Computed values

| Crystal | Space group | System | Functional | Volume per atom [Å^3/atom] | measured |
|---|---|---|---|---|---|
| ZnCu2 | Fd-3m | - | HSE06 | 13.5 | - |
| AgHg₂LuSe₂S₂ | Cm | - | PBEsol | 26.2 | - |
| magnesium zinc oxide (MgZn₂O₃) | P4̄m2 | - | r2SCAN+D3(BJ) | 11.7 | - |
| AcZn₂PN₄ | I4̄2m | - | r2SCAN | 12.5 | - |
| Si₃C | C2/m | -1.5% biaxial strain in the (001) plane | PBEsol | 14.4 | - |
| GePb₃C₃Sn | Pmm2 | - | rVV10 | 22.2 | - |
| PtCoO2 | R-3m | +2.4% biaxial strain in the (0001) plane | PET-MAD-S 1.6 (machine-learned potential) | 10.6 | - |
| Zr₃ScAu₄ intermetallic | I4mm | - | r2SCAN | 19.9 | - |
| Ti3W5 | I-4m2 | - | PBEsol | 15.6 | - |
| ordered ScP₀.₂₅Sb₀.₇₅ | Cmmm | - | mBEEF | 23.5 | - |
| NbTiMo₂ intermetallic | F4̄3m | - | mBEEF | 15.9 | - |
| Zn₂HgSbI₃ | Pm | - | PET-OMAD-S (machine-learned potential) | 36.7 | - |
| lanthanum palladium antimonide (LaPdSb) | F4̄3m | - | vdW-DF-cx+U | 25.8 | - |
| ScSb2Se2S2Br | C2/m | -2% uniaxial strain along [010] | r2SCAN+D3(BJ) | 24.9 | - |
| Mo₃Al₂Cu₃ intermetallic | P4̄m2 | - | HSE06 | 14.0 | - |
| Ga2Se3 | Pbcn | - | r2SCAN | 21.0 | Ga2Se3 (Cc): volume = 24.56 Å³/atom (diffraction) |